crystal  symmetry  theory  mean atomic volume [Å³/atom]  experiment
TlAlBr4  C2/m  rev-vdW-DF2  29.7  -
B2 ScAg  -  AM05  19.4  volume = 19.86 Å³/atom (diffraction)
sodium orthothioborate (Na3BS3)  C2/c  LDA  19.3  volume = 20.90 Å³/atom (diffraction)
Sr2TiSnO6  P4/mmm  BLYP  13.6  -
ordered Ta0.5Nb0.5N  Amm2  GGA-PBE  10.9  -
GeSi2N4  Pm  PET-OMAD-S (machine-learned potential)  11.1  -
BIn3Sb2As2  Amm2  PET-OMAD-S (machine-learned potential)  26.8  -
Zn6SeSTe4  C2  PET-MAD-S 1.6 (machine-learned potential)  25.9  -
A-type Y2O3  P-3m1  MACE-MPA-0+D3(BJ) (machine-learned potential)  13.6  Y2O3 (Ia-3): volume = 14.91 Å³/atom (diffraction)
In2Al5AsSb3P3  Cm  PET-MAD-S 1.6 (machine-learned potential)  25.7  -
aluminum arsenide (AlAs)  Cmc2_1  PBEsol+D3  22.9  AlAs (F-43m): volume = 22.67 Å³/atom (diffraction)
ordered CdSe0.25Te0.75  Cm  PET-OMat-S+D3(BJ) (machine-learned potential)  33.1  -
W3Ge2Si4  C2/m  GGA-PBEsol  13.9  -
ordered Sc0.5In0.5N  P3m1  r²SCAN  14.9  -
Si3H  P-3m1  rev-vdW-DF2  18.1  -
cubic perovskite CsHgCl3  -  GGA-PBE  31.5  volume = 32.20 Å³/atom (diffraction)
rock-salt strontium telluride  Fm-3m  GGA-PBEsol  36.0  -
PdNiGe2  Pmc2_1  GGA-PBEsol  14.4  -
ordered Sn0.125Si0.375Ge0.5  P-43m  LDA  22.1  -
BaPbSr2Hf4O12  P4/mmm  r²SCAN  14.0  -
ordered ZnSe0.5S0.5  P-4m2  LDA  20.2  -
AuAg  R-3m  EAM (force field)  16.8  -
PbSnO2  P4mm  rev-vdW-DF2  19.0  -
ordered CdS0.5Se0.5  P3m1  PET-OMAD-S+D3(BJ) (machine-learned potential)  25.6  -
In2GaAlO6  R3  GGA-PBEsol  10.6  -
CoPd3Si8  Pmmm  r²SCAN  14.9  -
cesium magnesium tribromide (CsMgBr3)  P6_3/mmc  r²SCAN  33.2  -
Sr2HfRuO6  I4/m  GGA-PBEsol  12.7  -
CoNiSi2  Pmc21  GGA-PBE  12.0  -
Hf2CO  R-3m  MACE-MPA-0 (machine-learned potential)  12.2  -
rhombohedral bismuth(III) selenide  R-3m  LDA  27.2  volume = 28.38 Å³/atom (diffraction)
Ga6As2Sb3P  Cm  GGA-PBEsol  25.0  -